First-principles data

When YScTe [P4/nmm] is calculated with HSE06 (remark: doubtful: it includes the strain energy of another functional's geometry), the formation enthalpy is -1.01 eV per atom.

When CaCuF6 [R-3] is calculated with MS1 (remark: doubtful: it includes the strain energy of another functional's geometry), the formation enthalpy is -2.15 eV per atom.

When Yb2ScInO [P4/mmm] is calculated with MACE-MPA-0 (machine-learned potential), the bulk modulus K is 58 GPa.

When In5Br3I2 [C2/m] is calculated with PET-OMAD-S (machine-learned potential), the bulk modulus K is 16 GPa.

We ran WC on perovskite strontium ferrate(IV) and found that its magnetic moment is 0.69 Bohr magnetons per atom. In experiments on it, the saturation moment per atom is 0.7 μB (in a saturating field, 4 K, pulsed-field magnetization along [111]).

When PtPd2 [I4/mmm] is calculated with revTPSS, the density of electronic states g(E) within roughly 0.2 eV on either side of the Fermi level is 2.071 states/eV per atom and the average electron speed at the Fermi level is 2.858 10⁵ m/s.

We ran evGW0@r²SCAN on calcite calcium carbonate [R-3c] (biaxial ε_∥ = +2.25%, (10-10) plane) and found that its calculated lowest direct band-gap energy E_dir is 8.651 eV.

We ran HSE06 on B3AlP3Sb [Cm] and found that its V/N is 15.2 Å³/atom.

We ran vdW-DF-cx on BiSb3P4Se4 [P1] (remark: doubtful: it includes the strain energy of another functional's geometry) and found that its formation enthalpy is 0.03 eV per atom.

When RuPdNi2Si2 [P4mm] is calculated with PBEsol, the density of electronic states g(E) within roughly 0.2 eV on either side of the Fermi level is 0.552 states/eV per atom, the G_H is 66.43 GPa, the polycrystalline Young's modulus (Hill) is 181.9 GPa, the elastic modulus C11 is 260.3 GPa, the elastic modulus C12 is 229.2 GPa and the elastic modulus C13 is 187.0 GPa.

We ran PBEsol+SOC on PrMn2SiGe [Cmcm] (remark: doubtful) and found that its magnetic moment is 1.03 Bohr magnetons per atom.

When Na2RbRhCl6 [R3] is calculated with PET-OMat-S+D3(BJ) (machine-learned potential), the formation enthalpy is -1.60 eV per atom.

We ran HSE06 on Na2AgNbO4 [I-42m] and found that its calculated lowest direct band-gap energy E_dir is 3.784 eV and its directionally averaged hole effective mass (harmonic mean) is 2.039 m_e.

We ran PBEsol on lithium sulfide [Pnma] (biaxial ε_∥ = -1%, (100) plane) and found that its V/N is 13.8 Å³/atom. When unstrained Li2S (Fm-3m) is measured, the volume is 15.62 Å³/atom (diffraction).

We ran optB88-vdW on V6N [P-31m] and found that its V/N is 12.4 Å³/atom.

When alpha-germanium nitride (ε_[11-20] = -2.4%, uniaxial) is calculated with PBEsol0, the calculated VBM–CBM gap is 4.68 eV.

When Cu2InAlO4 [C2/m] is calculated with LDA, the electron effective mass is 0.51 m_e.

When CaLaPTe [R3m] is calculated with LDA, the calculated VBM–CBM gap is 0.62 eV.

When BeTe [F-43m] (+1.5% biaxial strain in the (111) plane) is calculated with r2SCAN, the elastic strain energy is 4.414 meV per atom and the avg. in-plane stress (+ = tension) is 2.039 GPa.

We ran r2SCAN on HfVGe2 [Imm2] and found that its formation enthalpy is -0.13 eV per atom.

We ran LDA on AgCu2Ga [P4/mmm] and found that its V/N is 13.1 Å³/atom.

When Al2AsSb [P3m1] (+0.5% biaxial strain in the (0001) plane) is calculated with r2SCAN, the perpendicular strain ε_⊥ along the (0001) normal is -0.210 %.

We ran PBEsol on Ni3PtAl4 [Pmmm] (same cell size and shape as Ru3PtAl4) (remark: without LO-TO splitting) and found that its maximum zone-center phonon frequency (no LO-TO splitting) is 312 cm-1.

We ran PBEsol on Hf3C2O [P-3m1] and found that its V/N is 12.1 Å³/atom.